Compound & Symmetry & System & Method & Remark & Volume [Å³/atom] & expt. \\
\hline
Zr$_{2}$Ti$_{2}$IrCu & P4/mmm, tetragonal & - & r2SCAN & - & 17.3 & - \\
YOI & R-3m & - & PET-OMAD-S+D3(BJ) (machine-learned potential) & - & 21.7 & - \\
KAlSe2 & I-42d & - & PET-OMAD-S (machine-learned potential) & - & 28.2 & - \\
ordered MnS$_{0.25}$Se$_{0.5}$Te$_{0.25}$ & Pmm2, orthorhombic & pressurized to 2 GPa & r2SCAN & - & 25.6 & - \\
tetragonal Fe2 P2 U1 & P4/nmm, #129 & - & LDA & - & 12.9 & - \\
Cu2InGaTe4 & Amm2 & - & PBEsol & - & 28.2 & - \\
AgBC$_{4}$N$_{4}$ & P-43m, cubic & pressurized to 6 GPa & WC & - & 16.7 & - \\
In2Ga4AlSb7 & R3m & +3% biaxial strain in the (11-20) plane & PBEsol & - & 31.7 & - \\
3R-LaCuO$_{2}$ & - & biaxially strained by -3% in the (11-20) plane & PBEsol & - & 17.1 & unstrained LaCuO2 (R-3m): volume = 18.10 Å³/atom (diffraction) \\
AgBGeO$_{4}$ & I-4, tetragonal & - & r2SCAN & - & 12.0 & - \\
LiSc$_{2}$BiO$_{6}$ & R3, rhombohedral & biaxially strained by -0.75% in the (0001) plane & r2SCAN & - & 11.9 & - \\
V$_{11}$Ir & Immm, orthorhombic & - & r2SCAN & - & 13.2 & - \\
TaPt2Se4STe & Cm & - & r2SCAN & - & 23.5 & - \\
Sn$_{4}$Ge$_{2}$Se$_{3}$Te$_{3}$ & P2/m, monoclinic & biaxially strained by -1% in the (001) plane & PBEsol & - & 26.6 & - \\
Sc$_{2}$CuGa$_{3}$ & P3m1, trigonal & - & N12 & - & 16.7 & - \\
In3Se2S & P3m1 & at 3 GPa & HSE06+D3(BJ) & - & 25.3 & - \\
ordered In$_{2}$BiSe$_{0.5}$S$_{0.5}$ & I-4m2, tetragonal & - & r2SCAN & - & 27.3 & - \\
C$_{6}$H$_{10}$Cl$_{4}$N$_{4}$Sn & P-1, triclinic & - & HSE06+D3 & - & 14.1 & - \\
ordered ScBiTe$_{0.5}$Se$_{0.5}$ & P4mm, tetragonal & - & r2SCAN & - & 26.2 & - \\
Li$_{5}$AsO$_{5}$ & C2/m, monoclinic & - & r2SCAN & - & 8.6 & - \\
Ti$_{2}$WAl$_{3}$ & Cmmm, orthorhombic & - & PBEsol & - & 15.4 & - \\
Ni$_{2}$CrAl$_{3}$O$_{8}$ & R-3m, rhombohedral & - & r2SCAN & - & 9.6 & - \\
Mg$_{5}$ZnSe$_{3}$Te$_{3}$ & P3m1, trigonal & biaxially strained by -0.75% in the (11-20) plane & HSE06 & - & 28.9 & - \\
Ru$_{5}$Pt$_{4}$Mn & P4/mmm, tetragonal & - & PBEsol & not the ground state; doubtful & 13.7 & - \\
CsAlTe$_{2}$ & Immm, orthorhombic & pressurized to 8 GPa & r2SCAN & - & 31.2 & - \\
HfMnRhFe & P-42m, tetragonal & - & PET-OMat-S (machine-learned potential) & - & 14.7 & - \\
CaPtAl2 & Cmcm & - & PET-OMat-S (machine-learned potential) & - & 20.2 & - \\
Fe2PdNi5 & Pbam & +1% biaxial strain in the (001) plane & EAM (force field) & - & 11.7 & - \\
hexagonal PtSn & - & biaxially strained by +1.5% in the (11-20) plane & PBEsol & - & 20.2 & unstrained PtSn (P63/mmc): volume = 19.91 Å³/atom (diffraction) \\
AuGe4 & Ccce & -1.2% biaxial strain in the (010) plane & HSE06 & - & 18.7 & - \\
CaLaGdCu$_{6}$ & P6$_{3}$/mmc, hexagonal & - & PET-OMat-S (machine-learned potential) & - & 19.8 & - \\
σ-Ta$_{2}$Al & - & -0.5% strain applied along the [100] axis & r2SCAN & - & 16.9 & - \\